Simulation summary

monoclinic Ge1 O12 Si2 Sn3 [P2], external pressure of 2.5 GPa | DFT (r2SCAN) (remark: without LO-TO splitting) | highest optical phonon frequency at Γ: 1041 1/cm
trigonal ordered GaTe0.25Se0.75 [P3m1], +0.5% uniaxial strain parallel to [0001] | PBE+D3(BJ) | a-axis length: 3.855 Å | lattice constant c: 16.04 Å | ρ_calc: 5.175 g/cm³ | average nearest-neighbor distance: 2.488 Å | shortest bond length from Ga to its first coordination sphere: 2.438 Å | maximum first-shell Ga–neighbour separation r_max: 2.621 Å
InGaAs2 [Aem2], -0.5% uniaxial strain along [001] | DFT (r2SCAN) | strain energy: 0.139 meV atom⁻¹ | tension-positive uniaxial stress: -0.324 GPa
rhombohedral K1 S2 Y1 [R-3m], lattice parameters set to KBiS2 values | DFT (LDA) | incompressibility: 39 GPa
rhombohedral Li2 Mg1 Mn1 Pd4 [R-3m], biaxially strained by -3.6% in the (0001) plane | SCAN | magnetic moment: 0.6 μ_B/atom
c-titanium(IV) sulfide, external pressure of 6 GPa | GFN1-xTB (tight binding) | cell volume per atom: 16 Å3/atom; vs lab value: TiS2 (C2/m) at ambient pressure: volume = 39.12 Å³/atom (diffraction)
WTiC [R3m] | PET-MAD-S 1.6 (machine-learned potential) | Hill shear modulus: 71.86 GPa | Hill-averaged Young's modulus: 195.3 GPa | C11: 404.3 GPa | C12: 120.6 GPa | C13: 153.3 GPa | C33: 411.3 GPa
tetragonal Cu1 H2 [P42/mnm] | DFT (PBE) | ρ_calc: 4.163 g/cm³ | average nearest-neighbor distance: 1.645 Å | a-axis length: 4.666 Å | lattice constant c: 2.402 Å | average H-site bond length (2 nearest neighbors): 1.645 Å
Rb2V2Ga2O7 [Imm2] | PBE+U | cell volume per atom: 22 Å3/atom
γ′-Fe4C | DFT (LDA) | magnetic moment: 1.6 μ_B/atom
KFeSnO4 [Pnma] | PBE+U | cell volume per atom: 21 Å3/atom
MnFePtNi [Pmmm], -2.4% biaxial strain in the (001) plane, other dimensions held | DFT (PBEsol) | electronic density of states near the Fermi level (within about 0.4 eV): 0.933 states/eV per atom | maximum spin magnetic moment on a single atom: 2.921 μB | mean in-plane stress σ∥ (positive = tensile): -11.95 GPa
MnCo3 [P4/mmm], -2% biaxial strain in the (001) plane | DFT (PBE) | cell volume per atom: 11 Å3/atom
trigonal Se8 Sn3 Zr1 [P-3m1], biaxially strained by -1.5% in the (0001) plane | rVV10 | (0001) out-of-plane strain: 1.451 %
Heusler MnNi2Si | DFT (PBE) | cell volume per atom: 12 Å3/atom
L10 NiZn [P4/mmm], biaxially strained by -1.6% in the (001) plane | DFT (PBE) | electronic density of states near the Fermi level (within about 0.2 eV): 0.335 states/eV per atom | ⟨vF⟩: 7.037 10⁵ m/s | strain energy: 2.282 meV atom⁻¹ | mean in-plane stress σ∥ (positive = tensile): -1.871 GPa